{"compound": "CO2", "space_group": "P42/mnm", "method": "LDA", "mean atomic volume [Å³ per atom]": 12, "expt.": "CO2 (Pa-3): volume = 14.82 Å³/atom (150 K, diffraction)"}
{"compound": "In3SiN", "space_group": "Cmcm", "method": "MACE-MPA-0 (machine-learned potential)", "mean atomic volume [Å³ per atom]": 19}
{"compound": "C2Cl6Br5SeTa", "space_group": "Cmc21", "method": "rVV10", "mean atomic volume [Å³ per atom]": 29}
{"compound": "TaSe2", "space_group": "Fmm2", "method": "optB88-vdW", "mean atomic volume [Å³ per atom]": 23, "expt.": "TaSe2 (P63/mmc): volume = 21.75 Å³/atom (diffraction)"}
{"compound": "FeNiSb", "space_group": "P-62m", "method": "MS-PBEl", "remark": "not the ground state", "mean atomic volume [Å³ per atom]": 15}
{"compound": "Ga2SeS", "space_group": "R3m", "method": "LDA", "mean atomic volume [Å³ per atom]": 22}
{"compound": "NbMoPt6", "space_group": "P4/mmm", "system": "-0.5% (001) biaxial strain", "method": "GGA-PBEsol", "mean atomic volume [Å³ per atom]": 15}
{"compound": "Sc3Y2Ga2N7", "space_group": "R3m", "system": "external pressure of 12 GPa", "method": "GGA-PBEsol", "mean atomic volume [Å³ per atom]": 11}
{"compound": "BeAg2GeSe4", "space_group": "Ama2", "method": "r²SCAN", "mean atomic volume [Å³ per atom]": 23}
{"compound": "Ti2MoSeTe5", "space_group": "Cm", "method": "r2SCAN+rVV10", "mean atomic volume [Å³ per atom]": 26}
{"compound": "Cd3SbI3", "space_group": "Pm", "method": "r²SCAN", "mean atomic volume [Å³ per atom]": 42}
{"compound": "Ga4As3P", "space_group": "P-43m", "method": "GGA-PBEsol", "mean atomic volume [Å³ per atom]": 22}
{"compound": "pyrochlore Ca2Ru2O7", "method": "GGA-PBEsol", "mean atomic volume [Å³ per atom]": 12}
{"compound": "Rh3NiGa2", "space_group": "P-3m1", "method": "GGA-PBEsol", "mean atomic volume [Å³ per atom]": 13}
{"compound": "NiPt2Ge2", "space_group": "P4/mbm", "system": "external pressure of 5 GPa", "method": "GAM", "remark": "doubtful: it relaxed to a cell whose proportions differ from the given one's by over 8%", "mean atomic volume [Å³ per atom]": 14}
{"compound": "Ti2ZnN", "space_group": "R-3m", "system": "+2.4% uniaxial strain along [1-100]", "method": "GGA-PBEsol", "mean atomic volume [Å³ per atom]": 13}
{"compound": "Ni2CoAl4", "space_group": "R-3m", "method": "r2SCAN+rVV10", "mean atomic volume [Å³ per atom]": 14}
{"compound": "Mg2Ag3Cd3", "space_group": "P-6m2", "system": "[1-100] axis strained uniaxially by +1.6%", "method": "GGA-PBEsol", "mean atomic volume [Å³ per atom]": 19}
{"compound": "In5N3As2", "space_group": "I4/mmm", "method": "PET-OMAD-S (machine-learned potential)", "mean atomic volume [Å³ per atom]": 18}
{"compound": "V2CrRh5", "space_group": "Amm2", "system": "Amm2 order with 100% unlike pairs", "method": "r²SCAN", "remark": "not the ground state", "mean atomic volume [Å³ per atom]": 13}
{"compound": "Hf2ZrO", "space_group": "Cc", "method": "MS-B86bl", "mean atomic volume [Å³ per atom]": 17}
{"compound": "Ba2CoCuN", "space_group": "P4/mmm", "method": "MACE-MPA-0 (machine-learned potential)", "mean atomic volume [Å³ per atom]": 24}
{"compound": "RaSrCaFeO6", "space_group": "F-43m", "method": "r²SCAN", "mean atomic volume [Å³ per atom]": 14}
{"compound": "Y6WO12", "space_group": "R-3", "method": "r²SCAN", "mean atomic volume [Å³ per atom]": 14, "expt.": "volume = 13.45 Å³/atom (diffraction)"}
{"compound": "Pt2CuAl", "space_group": "Pmmm", "method": "TM", "mean atomic volume [Å³ per atom]": 14}
{"compound": "Ta7Ni", "space_group": "Im-3m", "method": "HSE", "mean atomic volume [Å³ per atom]": 17}
{"compound": "ZnAl2O4 spinel", "space_group": "Fd-3m", "method": "PET-OMat-S (machine-learned potential)", "mean atomic volume [Å³ per atom]": 10, "expt.": "volume = 9.46 Å³/atom (diffraction)"}
{"compound": "Rb2MgF2I2", "space_group": "I4/mmm", "method": "GGA-PBEsol", "mean atomic volume [Å³ per atom]": 26}
{"compound": "PuRu2Si2", "space_group": "Fmmm", "system": "+2.4% (001) biaxial strain", "method": "PET-OMat-S (machine-learned potential)", "remark": "not the ground state", "mean atomic volume [Å³ per atom]": 17}
{"compound": "Sc3AlO", "space_group": "Pm-3m", "system": "+1.5% (111) biaxial strain", "method": "r²SCAN", "mean atomic volume [Å³ per atom]": 17}
{"compound": "Hf2MoCo6Al3", "space_group": "P4/mmm", "system": "+2.4% (001) biaxial strain", "method": "GGA-PBEsol", "mean atomic volume [Å³ per atom]": 13}
{"compound": "Zr3TaAu8", "space_group": "Immm", "method": "SevenNet-0 (machine-learned potential)", "mean atomic volume [Å³ per atom]": 19}